Rb3NbO8 (I-42m), oxygen-site fluorine (site 1 of 2), 1 in 16 by vdW-DF2 → computed widest gap in the density of states around E_F 2.196 eV, computed energy gap between occupied and unoccupied states 0.691 eV
(001) orthorhombic TiNiSi surface, 7.0 Å film by DFT-LDA (remark: doubtful: it includes the strain energy of another functional's geometry) → surface energy per unit area 3.1 J m-2
ZrSeTe (P3m1) by PBE+D3(BJ) → cell parameter a 3.791 angstrom, c-axis length 6.326 angstrom, mass density 6.279 g/cm^3, mean nearest-neighbor separation 2.745 angstrom, average spacing between adjacent layers 6.326 angstrom
SnPbGe2Se4 (Pm) by r2SCAN+rVV10 → computed widest gap in the density of states around E_F 0.934 eV, computed energy gap between occupied and unoccupied states 0.934 eV
Rb2Se3 (Cmc2_1) by GGA-PBE → cell volume per atom 35 Å3/atom; vs experimental value: volume 34.02 Å³/atom (diffraction)
Ge3Si3N8 (R-3m), neutral germanium-on-silicon antisite defect (6-fold site), 28-atom cell, from the pure elements by PET-MAD-S 1.6 (machine-learned potential) → E_f 2.6 eV
Mg2Cd2STe3 (Pmm2), cadmium-site indium (next to 4 Te), 1 in 8 by HSE06+D3(BJ) (remark: doubtful) → net μ_spin per cell 1 μ_B
LiAlO2 (P4_12_12), lithium-site zinc, 1 in 8 by r²SCAN → energy of substitution 4.4 eV
TiMoAl6 (C2/m), Zn substituting for Al (next to 8 Al, 3 Mo and 1 Ti), 1 in 18 by r²SCAN → cell parameter a 9.260 angstrom, unit-cell parameter b 3.763 angstrom, c-axis length 7.599 angstrom, mean distance between the dopant and its 12 nearest neighbours 2.771 angstrom, atomic volume change ΔΩ/Ω_0 -0.266 %
GeSn2S3Se3 (Cm), sheet, 1 layer by r2SCAN+rVV10 → computed lowest direct bandgap 0.879 eV
(010) Cu2InAlO4 surface (C2/m), 7.7 Å film by GGA-PBE → surface energy per unit area 0.8 J m-2
LuOs2Si2 (I4/mmm) by r²SCAN (remark: doubtful: it includes the strain energy of another functional's geometry) → enthalpy of formation -0.7 eV atom⁻¹
(100) Pd2GeSi surface (Pmn2_1), 5.2 Å film by GGA-PBE → mean nearest-neighbor separation 2.439 angstrom, film thickness measured between the outermost atomic centers 3.356 angstrom, closest atom–atom distance 2.392 angstrom
Bi4S3Te3, sulfur-site arsenic (3-fold site) in a sheet, 1 in 6 by DFT-LDA (remark: doubtful) → work function 5.9 eV
Hf2Zr2NbC3N2 (Imm2) by r²SCAN → enthalpy of formation -1.4 eV atom⁻¹
CaPbHfTiO6 (Pm) by GGA-PBEsol → Ti–neighbour distance averaged over the 5 closest atoms 1.930 angstrom, Hf–neighbour distance averaged over the 5 closest atoms 2.024 angstrom
anduoite (RuAs2) by r²SCAN → computed band gap 0.6 eV; vs experimental value: optical gap 0.8 eV (powder, 295 K, approximate, diffuse reflectance)
(010) Ag2CuSn surface (Pm), 11.5 Å film by GGA-PBEsol → DOS within ~0.2 eV of E_F 0.334 states/eV per atom
LiCuAl10O16 (P2/m) by SevenNet-0 (machine-learned potential) → enthalpy of formation -2.8 eV atom⁻¹
(10-11) AlB2-type MoB2 surface, 6.1 Å film by GGA-PBEsol → work function 4.8 eV
HfZr3TiN5 (R3m) by r2SCAN+SOC → DOS within ~0.4 eV of E_F 0.314 states/eV per atom
LuLaTe6 (Amm2), two-dimensional structure, 2 layers by vdW-DF-C09 → work function 5.1 eV
(010) baddeleyite-type NbNO surface (P2_1/c), 10.0 Å film by RPBE → CBM depth below vacuum 2.2 eV
3R-WS2 (R3m), sulfur-site selenium (site 1 of 2), 1 in 24 by GGA-PBE → computed widest gap in the density of states around E_F 1.048 eV, computed energy gap between occupied and unoccupied states 1.048 eV; vs experimental value: undoped WS2 (3R, R3m): optical gap 2.07 eV
cristobalite SiO2 (P4_12_12), neutral oxygen vacancy, 24-atom cell by HSE06@PBE → computed widest gap in the density of states around E_F 7.090 eV, computed energy gap between occupied and unoccupied states 7.090 eV; vs experimental value: undoped SiO2 (phase not stated): band gap 9.0 eV (indirect)
PbSiGe2 (P3m1) by GGA-PBEsol → cell parameter a 4.137 angstrom, c-axis length 6.971 angstrom, mass density 6.115 g/cm^3, mean nearest-neighbor separation 2.483 angstrom, closest atom–atom distance 2.398 angstrom
Li2BrCl (Imma), bromine-site sulfur (site 1 of 2), 1 in 8 by WC → computed widest gap in the density of states around E_F 4.382 eV, computed energy gap between occupied and unoccupied states 0.000 eV
ZnO (P4_2/mnm), zinc-site indium, 1 in 16 by GGA-PBE → computed widest gap in the density of states around E_F 0.793 eV, computed energy gap between occupied and unoccupied states 0.000 eV; vs experimental value: undoped ZnO (wurtzite, P63mc): band gap 3.2 eV
Mo4STe7 (P3m1), molybdenum-site tin (site 2 of 4), 1 in 12 by rev-vdW-DF2 (remark: doubtful: the moment doesn't fit the electron count, so bands are partly filled on this k-mesh) → net μ_spin per cell 0.930 μ_B, largest on-site spin moment 0.334 μ_B
InSbSeTe2 (Imm2) by GGA-PBE → DOS within ~0.4 eV of E_F 0.445 states/eV per atom
GeSi5N8 (I-4), silicon-site bismuth (site 1 of 2), 1 in 10 by HSE → computed widest gap in the density of states around E_F 1.565 eV, computed energy gap between occupied and unoccupied states 0.840 eV, net μ_spin per cell 0.996 μ_B, largest on-site spin moment 0.157 μ_B
Ge2SeTe (Pmc21), sheet, 2 layers by rev-vdW-DF2 (remark: doubtful: the cells may differ in a second way, such as a distortion that only some of them made, so their differences needn't come from the stated change) → cleaving energy 0.4 J m-2